First-principles data

When Ti3BC3 (space group P4/mmm) is calculated with HISS (remark: without LO-TO splitting), the highest zone-center phonon is 1393 cm⁻¹.
We ran HISS on LaAg2Al2 (space group I4/mmm) and found that its density of states within about 0.2 eV of the Fermi level is 0.442 states/eV per atom.
We ran SOGGA on ordered Cd0.2Zn0.8S0.4Te0.6 (space group Cm) and found that its formation energy is -0.47 eV per atom.
When BeAu2SiTe4 (space group I-4) (in the BeAg2SiTe4 lattice) is calculated with HSE06, the calculated band gap is 0.86 eV.
We ran HSE06 on Ca2CoO3 (space group Immm) and found that its bulk modulus is 130 GPa.
When BeZn4S4Se (space group R3m) is calculated with r2SCAN, the lowest optical phonon at the zone centre (negative if imaginary) is 46.54 cm⁻¹, the mean electronic relative permittivity is 5.484, the long-wavelength refractive index (mean over directions) is 2.342 and the birefringence (extraordinary less ordinary index) is 0.024.
We ran TM on Ca2HgNAs (space group P4/mmm) and found that its formation energy is -0.65 eV per atom.
When ordered Sn0.5Ge2.5N4 (space group F-43m) is calculated with r2SCAN+SOC, the electron effective mass is 0.18 electron masses.
When B2CSe (space group I-42d) is calculated with LMBJ, the calculated smallest direct gap is 1.703 eV.
When RbPbSbCl6 (space group P312) (1.5 GPa) is calculated with r2SCAN, the calculated band gap is 3.23 eV.
We ran PET-OMat-S (machine-learned potential) on C15 NbCr2 and found that its volume is 14.0 Å³ per atom. Experimentally, it has a volume of 14.13 Å³/atom (diffraction).
When ordered Hg0.5Zn0.5SnSb2 (space group I-4) is calculated with rVV10 (remark: doubtful: it includes the strain energy of another functional's geometry), the formation energy is 0.03 eV per atom.
When LuRhAu2 (space group P4/mmm) is calculated with SCAN, the density of states within about 0.2 eV of the Fermi level is 0.130 states/eV per atom.
We ran HSE06+D3 on LaHCl2 (space group R3m) and found that its calculated band gap is 5.74 eV.
When Si4GeC3 (space group P-43m) is calculated with LDA, the volume is 12.4 Å³ per atom.
We ran HSE06 on NbRuNiAl (space group I-4m2) (4 GPa) and found that its volume is 13.6 Å³ per atom.